DFT results

orthorhombic Ca2In2O5 (Ima2, orthorhombic) was studied in HSE06+D3(BJ)-ATM, where its calculated bandgap energy equals 2.3 eV.
Within DFT (PBEsol), monoclinic Ta2Nb2V2C5N (Pm, monoclinic) (+2% biaxial strain in the (001) plane) is found to have an average DOS within approximately ±0.4 eV of the Fermi level of 0.444 states/eV per atom, an energy difference ΔE with respect to the unstrained lattice of 8.853 meV per atom and a ⟨σ∥⟩ (tension positive) of 6.752 GPa.
Within DFT (PBE), trigonal Na3Cl2I (P-3m1, trigonal) (+2.4% biaxial strain in the (0001) plane) is found to have a relative change in the (0001) interplanar spacing of -2.006 %.
Within MACE-MPA-0+D3(BJ) (machine-learned potential), tetragonal NbP (I4_1md, tetragonal) is found to have a compression modulus of 259 GPa. Experimentally, it has a bulk modulus of 207 GPa (synchrotron XRD in a diamond anvil cell).
Within DFT (r2SCAN), LaNbO4 (P-4m2) is found to have a calculated density of 6.505 g cm⁻³, an average distance from each atom to its closest neighbor of 2.154 Å, a lattice parameter along the a axis of 3.619 Å, a c lattice constant of 5.764 Å and an average distance from the La site to its 4 nearest neighbors of 2.285 Å. In the lab, LaNbO4 (monoclinic, C2/c) shows a density of 5.906 g/cm³ (powder, X-ray density, XRD unit cell).
orthorhombic HfGeO4 (Cmmm, orthorhombic) was studied in DFT (PBE) (remark: without LO-TO splitting), where its highest-frequency Γ mode without LO–TO splitting equals 774 1/cm.
2H-WSe2 (P63/mmc) (-2.4% biaxial strain in the (0001) plane) was studied in PET-OMat-S+D3(BJ) (machine-learned potential), where its energy difference ΔE with respect to the unstrained lattice equals 16.73 meV per atom and its ⟨σ∥⟩ (tension positive) equals -5.768 GPa.
η-AuSn4 (Ccce) was studied in WC, where its average DOS within approximately ±0.2 eV of the Fermi level equals 0.450 states/eV per atom.
tetragonal Cs2Cu2TiSe4 (P4_2/mcm, tetragonal) (at 1 GPa) was studied in DFT (PBE) (remark: doubtful), where its direction-averaged hole mass mh (harmonic mean) equals 1.417 m_e.
Ge5SiN8 (I-4) was studied in DFT (PBEsol), where its electron effective mass m* equals 0.26 m_e.
Within DFT (PBEsol), NbSiC2 (P3m1) is found to have an average DOS within approximately ±0.4 eV of the Fermi level of 0.257 states/eV per atom.
cubic CsPbF3 (Pm-3m) was studied in HSE06@PBE, where its calculated smallest valence-to-conduction band gap at the same k-point equals 3.665 eV.